compound & symmetry & case & method & remark & result & measured \\
\hline
Ta3CN2 & Amm2 & +2.25% uniaxial strain along [010] & rev-vdW-DF2 & - & theoretical VBM–CBM gap 0.00 eV & - \\
PtSi & P6$_3$/mmc & - & SCAN & - & density of states within about 0.2 eV of the Fermi energy 0.326 states/eV per atom; ⟨v$_F$⟩ 9.566 10⁵ m/s & - \\
Ca$_2$Ti$_2$MnO$_8$ & C2/m & -1% isotropic strain within the (001) plane & PET-OMat-S (machine-learned potential) & - & strain energy 1.464 meV/atom; average in-plane stress (σ$_{xx}$ + σ$_{yy}$)/2 (tensile > 0) -1.897 GPa & - \\
Sc2HfO5 & Cmc21 & -1.2% uniaxial strain along [100] & PBEsol & - & cell volume per atom 13.2 A^3/atom & - \\
HfPtSe2Te2 & Pm & -1.5% biaxial strain in the (100) plane & PBE+D3(BJ) & - & cell volume per atom 24.1 A^3/atom & - \\
Li$_2$BeSiO$_4$ & C222$_1$ & -1.5% isotropic strain within the (001) plane & SevenNet-0 (machine-learned potential) & - & cell volume per atom 9.2 A^3/atom & unstrained Li2BeSiO4 (Pc): volume 8.88 Å³/atom (diffraction) \\
TiSnS$_2$Se$_2$ & - & freestanding sheet & PBE & - & cell length a 3.579 Å; cell length b 6.498 Å; average distance from each atom to its closest neighbor 2.544 Å; thickness d from the bottommost to the topmost atom 3.247 Å & - \\
LuYNi$_2$In & Amm2 & under biaxial strain of +3% in the (100) plane, other dimensions fixed & MACE-MPA-0 (machine-learned potential) & - & strain energy 18.89 meV/atom; average in-plane stress (σ$_{xx}$ + σ$_{yy}$)/2 (tensile > 0) 4.613 GPa & - \\
WZrS$_2$Te$_2$ & P-6m2 & under biaxial strain of +1.5% in the (0001) plane, other dimensions fixed & PBE & - & density of states within about 0.2 eV of the Fermi energy 0.487 states/eV per atom & - \\
CsSnBrI$_2$ perovskite & P4/mmm & under biaxial strain of +1.5% in the (001) plane, other dimensions fixed & PBEsol & - & theoretical VBM–CBM gap 0.23 eV & unstrained CsSnBrI2 (phase not stated): optical gap 1.37 eV (Tauc plot) \\
TaNbN2 & Imm2 & +0.8% biaxial strain in the (001) plane & PBE & - & cell volume per atom 11.0 A^3/atom & - \\
TaVS$_5$ & I4mm & under an applied pressure of 3 GPa & r2SCAN & - & theoretical VBM–CBM gap 0.00 eV & - \\
SrTiO$_3$ & P4mm & under an applied pressure of 5 GPa & PBEsol & doubtful & ε$_s$ 452.0 & SrTiO3 (Pm-3m) at ambient pressure: static permittivity 310 (293 K) \\
YAlO3 & R-3c & -1.2% uniaxial strain along [0001] & PBEsol & - & mean transverse strain ε$_{trans}$ 0.214 % & - \\
olivine LiMnPO$_4$ & - & - & PBE+U & - & maximum atom-resolved spin moment 4.650 μ_B & ordered moment 4.29 μB (for Mn) \\
WMo5N6 & P-3m1 & - & PBEsol & - & density of states within about 0.4 eV of the Fermi energy 0.481 states/eV per atom & - \\